First-principles data

With HSE, we obtain for Ca4 Sn1 Te5 (C2/m) a calculated lowest direct bandgap of 2.59 eV and a calculated E_g^SOC of 2.16 eV.
Calculations on CaAl2Si2As2 (R-3m) (temperature: 300) with HSE yield a highest principal lattice thermal conductivity at 300 K from the Peierls–Boltzmann equation with the HSE06 hybrid functional of 20.39 W/m·K, an isotropic average of κ_l at 300 K in the absence of isotopic disorder (HSE06 Boltzmann transport calculation) of 18.08 W/m·K, a relative contribution of four-phonon processes to the scattering of heat-carrying modes at 300 K, from the Boltzmann transport equation with HSE06 of 8.3 %, a Λ_50 at 300 K (phonon BTE, HSE06) of 48.1 nm, an a-axis lattice thermal conductivity at 300 K (BTE, HSE06) of 20.39 W/m·K and a lattice thermal conductivity κ_b at 300 K from HSE06 BTE calculations of 20.39 W/m·K.
With r2SCAN+DMFT at 600 K with J = 1.2 eV and a fixed double counting, paramagnetic, with an assumed rate for phonons, we obtain for Fe2 K1 P2 (I4/mmm) (j: 1.2, double counting: fixed, bands: r2scan, kelvin: 600) a ρ (paramagnetic, DMFT, T = 600 K) of 224 μΩ cm.
With r2SCAN's bands fitted to HSE06's (with spin-orbit coupling), we obtain for As2 Pt1 Sr4 (I-42d) (temperature: 600, bands: hse06, doping: 19) a bandgap of the input band structure (HSE06 with spin-orbit coupling, negative if the bands overlap) of 1.41 eV.
With GGA-PBEsol, we obtain for Hf2Ir4InSn (P4/mmm) a net magnetic moment μ of 0.0 μB per atom.
With r2SCAN+D4, we obtain for NbW2B3 (Cmcm) a formation enthalpy of -0.6 eV per atom.
Calculations on Ag1 As1 Ga2 P4 Si2 (C2) with Boltzmann equation in the hybrid HSE06 yield a relative coherence contribution to the lattice thermal conductivity at 300 K (BTE, HSE06) of 1.11 %, a ratio of κ_L along the most conductive direction to that along the least conductive at 300 K (Boltzmann transport, HSE06) of 1.07, a min. principal κ_L (300 K, BTE, HSE06) of 11.78 W/m·K, a mean relative phonon linewidth at 300 K (BTE, HSE06) of 0.67 %, a HSE06-BTE ⟨κ_l⟩ at 300 K of 12.07 W/m·K and an orientation-averaged phonon thermal conductivity at 300 K for a crystallite size of 50 nm, calculated with the HSE06 hybrid functional of 2.8 W/m·K.
Calculations on C4 Ca1 La1 (P4/mmm) with r²SCAN yield a bulk modulus K of 80 GPa.
With r²SCAN, we obtain for Ge1 O4 Si1 (I-4) (remark: without LO-TO splitting) a top zone-centre optical mode of 1030 cm-1.
Calculations on pyrite iron(II) disulfide (Pa-3) with r²SCAN yield a lattice thermal conductivity κ_a at 300 K from r2SCAN BTE calculations of 42.59 W/m·K, a lattice thermal conductivity along the b axis at 300 K (BTE, r2SCAN) of 42.59 W/m·K, a lattice thermal conductivity κ_L in the c direction at 300 K from the phonon BTE with the r2SCAN functional of 42.59 W/m·K, a Λ_50 at 300 K (phonon BTE, r2SCAN) of 52.8 nm, an isotope-pure κ_ph at T = 300 K, averaged over directions (BTE, r2SCAN) of 46.26 W/m·K and a proportion of heat-carrying phonon scattering due to four-phonon interactions in an r2SCAN BTE calculation at 300 K of 7.0 %. Experimentally, it has a thermal conductivity of 47.8 W/(m K) (single crystal, 295 K).
Calculations on Br5 Sn2 Tl1 (P21/c) with HSE yield a calculated E_g of 3.2 eV.
With Boltzmann equation in PET-OMat, on a structure that the potential relaxed and DFT didn't, with Be's mass set to 24.3, we obtain for BeCr2O4 (Fd-3m) (temperature: 300, mass of: Be, mass: 24.3) a mean phonon thermal conductivity at 300 K from ML-potential Boltzmann transport with mass substitution on one element of 23.61 W/m·K, a κ_L along the highest-κ_L direction with one element's mass modified (BTE, MLIP, 300 K) of 23.61 W/m·K, a Boltzmann-transport lattice thermal conductivity κ_l along the poorest-conducting direction at 300 K from a machine-learned force field after mass substitution on one element of 23.61 W/m·K, a κ_L,max/κ_L,min at 300 K with the mass of one element altered (MLIP, BTE) of 1.00, an average isotopically pure lattice thermal conductivity at 300 K (BTE, machine-learning potential, atomic mass of one element changed) of 23.75 W/m·K and a MLIP-BTE average phonon linewidth normalized by frequency at 300 K with mass substitution on one element of 0.98 %.
Calculations on KSrAg2Sb2 (P-3m1) with r²SCAN yield a density of 5.26 g cm⁻³, an energy relative to competing phases of 36 meV atom⁻¹, an E_coh of 2.84 eV per atom and a DOS at the Fermi level of 0.24 per eV per atom.
With r2SCAN+U, we obtain for beryllium molybdate (I-4) a density of 2.47 g cm⁻³ and an energy relative to competing phases of 15 meV atom⁻¹.
Calculations on sodium ditungstate (Cmc21) with r²SCAN (remark: without LO-TO splitting) yield a top zone-centre optical mode of 971 cm-1.
Calculations on ZnSi2PN5 (Cmc21) (temperature: 300, grain: 20) with Boltzmann equation in r2SCAN yield an average κ_L at 300 K (BTE, r2SCAN) of 44.04 W/m·K, a mean phonon Γ/ω at 300 K (r2SCAN BTE) of 0.50 %, a coherence fraction κ_C/(κ_P + κ_C) at 300 K from r2SCAN BTE calculations of 0.52 % and a direction-averaged κ_L (r2SCAN, 300 K, 20 nm grains) of 10.4 W/m·K.
Calculations on Ru1 Si3 Y1 (I4mm) with PBEsol with the coupling to phonons yield a linear specific heat coefficient of 7.02 mJ/(mol K²).
With r2SCAN+rVV10, we obtain for LiBiTe2 (I41/amd) a formation enthalpy of -0.6 eV per atom.
With Boltzmann equation in r2SCAN, we obtain for MnSiN2 (Pna21) (temperature: 300) (remark: without scattering by spins) an average κ_L at 300 K (BTE, r2SCAN) of 43.72 W/m·K, a lattice thermal conductivity along the least conductive direction at 300 K (r2SCAN) of 42.6 W/m·K and a ratio of κ_L in the most conductive direction to that in the least conductive at 300 K (Boltzmann transport, r²SCAN) of 1.04.
With linear response in r2SCAN, we obtain for AgIn6Se7 (R-3) a r2SCAN electron-phonon coupling strength of 0.79.
Calculations on Ta3NbC4 (R-3m) with r²SCAN yield a square root of the Fermi-surface average of v_F² of 8.86 10⁵ m/s, a plasma frequency ω_p along a of 7.67 eV, a b-axis plasma energy ħω_p of 7.67 eV and a plasma frequency ω_p along c of 7.16 eV.
Calculations on 2H-tantalum disulfide with r²SCAN yield a minimum principal-axis plasma energy ħω_p,min of 1.27 eV, an E_p,mid/E_p,max of the three principal plasma energies of 1, a flat-surface solar absorptance of 69 %, a visible light transmittance of a film 10 nm thick of 72 %, a Q_LSP (−ε′/ε″) at 633 nm of 0.00 and a reflectivity R(λ = 633 nm) of 22 %.
Calculations on B3 Mo8(100) surface (P4) with r²SCAN yield a γ_surf of 3.0 J/m2.
Calculations on Bi3 Nb2 O11 Sr1 Te1 Y1 (P21) with r2SCANh yield an atomic volume of 16 A^3/atom.
With r2SCAN+rVV10, we obtain for Cu1 K1 S3 Th1 (Cmcm) a frequency of the highest optical mode at q = 0 neglecting LO–TO splitting of 341 cm-1.
With Boltzmann equation in r2SCAN+rVV10, with S's mass set to 127.6, we obtain for Bi1 Cu1 S2 (Pnma) (temperature: 300, mass of: S, mass: 127.6) a relative coherence contribution to the lattice thermal conductivity at 300 K (BTE, r2SCAN, one element's mass changed) of 5.17 %, a r2SCAN BTE 4ph share of heat-carrying phonon scattering at T = 300 K with mass substitution on one element of 11.1 %, a mean free path Λ_50 at which the normalized cumulative κ_lat reaches 0.5 (r²SCAN BTE, one element's mass modified, T = 300 K) of 44.3 nm, a r2SCAN phonon thermal conductivity in the a direction at 300 K from Boltzmann transport theory with one element's mass artificially altered of 2.06 W/m·K, a κ_L along b at 300 K (r2SCAN, phonon BTE, modified mass for one element) of 2.68 W/m·K and a phonon thermal conductivity in the c direction at 300 K from the BTE with r2SCAN force constants and one element assigned a different mass of 1.26 W/m·K.
Calculations on K1 Sb1 Sn1 (P63mc) (temperature: 300) with r2SCAN+rVV10 yield a lattice thermal conductivity κ_L in the c direction at 300 K from the phonon BTE with the r2SCAN functional of 1.65 W/m·K.
With r²SCAN, we obtain for alpha-gadolinium metaborate (remark: the magnetic order is undecided) a net magnetic moment μ of 0.7 μB per atom.
Calculations on ZrTa2S6 (C2/m) with r2SCAN+rVV10 yield a bulk modulus K of 46 GPa.
Calculations on NbNi2Zn (Fm-3m) with r²SCAN yield a bulk modulus K of 196 GPa.
Calculations on the (01-18) surface of Ti4SiC3 (R-3m) with r²SCAN yield a WF of 4.2 eV.
Calculations on Cl20 F1 Ge1 Nb9 O9 (P1) with G0W0 with spin-orbit coupling yield a calculated E_g of 1.9 eV.